Simulation summary

r2SCAN run on In3Al2As3Sb2 [R3m] (remark: without LO-TO splitting) finished: top zone-centre optical mode = 359 cm⁻¹
PBEsol run on Y₂AgGe [Amm2] (remark: without LO-TO splitting) finished: top zone-centre optical mode = 189 cm⁻¹
LDA run on Ge₃Si [Pmma] (remark: without LO-TO splitting) finished: top zone-centre optical mode = 405 cm⁻¹
r2SCAN run on PbSnS₂ [R3̄m], biaxial ε∥ = +0.5%, (0001) plane (remark: without LO-TO splitting) finished: top zone-centre optical mode = 228 cm⁻¹
PBEsol run on AgSr₂Br₅ [C2/c] (remark: without LO-TO splitting) finished: top zone-centre optical mode = 147 cm⁻¹
r2SCAN+D4 run on Li₆PO₅F [F4̄3m] (remark: without LO-TO splitting) finished: top zone-centre optical mode = 1056 cm⁻¹
PBEsol run on Zr₂Zn₃In [Pmm2] (remark: without LO-TO splitting) finished: top zone-centre optical mode = 244 cm⁻¹
r2SCAN run on wurtzite AlAs [P6₃mc], under uniaxial strain of +2.4% in the [0001] direction (remark: without LO-TO splitting) finished: top zone-centre optical mode = 354 cm⁻¹ [lab value: unstrained AlAs (zinc blende, F-43m): highest zone-centre phonon 363 cm⁻¹ (Raman)]